Task: estimate the PBEsol result for Cd5STe4 (R3m) (-1.6% uniaxial strain along [11-20]).
Answer: cell volume per atom 32.0 A^3/atom

Task: estimate the PET-OMat-S (machine-learned potential) result for Ti5NbC3N3 (Cm) (under uniaxial strain of -0.8% in the [100] direction).
Answer: cell volume per atom 10.1 A^3/atom

Task: estimate the MACE-MPA-0 (machine-learned potential) result for Re3Fe3Pt2 (Amm2).
Answer: cell volume per atom 13.8 A^3/atom

Q: What does PBE give for Li2PbNAs (P4/mmm) (biaxial ε_∥ = -0.5%, (001) plane)?
A: The cell volume per atom is 16.3 A^3/atom.

Q: What does WC give for In3PSb2 (I-4m2)?
A: The cell volume per atom is 31.4 A^3/atom.

Q: What does PBE give for zinc-blende InP (F-43m)?
A: The cell volume per atom is 26.4 A^3/atom.
Experimentally, InP (F-43m) has a volume of 25.41 Å³/atom (diffraction).

Task: estimate the RPBE result for BaRu2P2 (I4/mmm).
Answer: cell volume per atom 20.6 A^3/atom

Q: What does PBEsol give for InBSb2 (P3m1) (at a pressure of 6 GPa)?
A: The cell volume per atom is 21.9 A^3/atom.

Task: estimate the PBE result for Zr3Si3N8 (P-6).
Answer: cell volume per atom 13.9 A^3/atom

Q: What does MACE-MPA-0 (machine-learned potential) give for In2GaAlO6 (R3)?
A: The cell volume per atom is 11.0 A^3/atom.

Q: What does PET-OMat-S (machine-learned potential) give for Ga4Al2P3N3 (Pm)?
A: The cell volume per atom is 15.7 A^3/atom.

Q: What does PBEsol give for Rb2Pd3Se4 (Fddd) (biaxial ε_∥ = -0.75%, (001) plane)?
A: The cell volume per atom is 26.1 A^3/atom.

Q: What does BLYP give for L12 Pd3Fe?
A: The cell volume per atom is 15.6 A^3/atom.

Q: What does PET-OMAD-S (machine-learned potential) give for SnSiC2 (Pmm2)?
A: The cell volume per atom is 15.4 A^3/atom.

Task: estimate the PBEsol result for rock-salt RbCl (Fm-3m).
Answer: cell volume per atom 35.0 A^3/atom
When it is measured, the volume is 35.60 Å³/atom (diffraction).

Q: What does MACE-MPA-0 (machine-learned potential) give for MnCoPd2 (Pmmm)?
A: The cell volume per atom is 14.3 A^3/atom.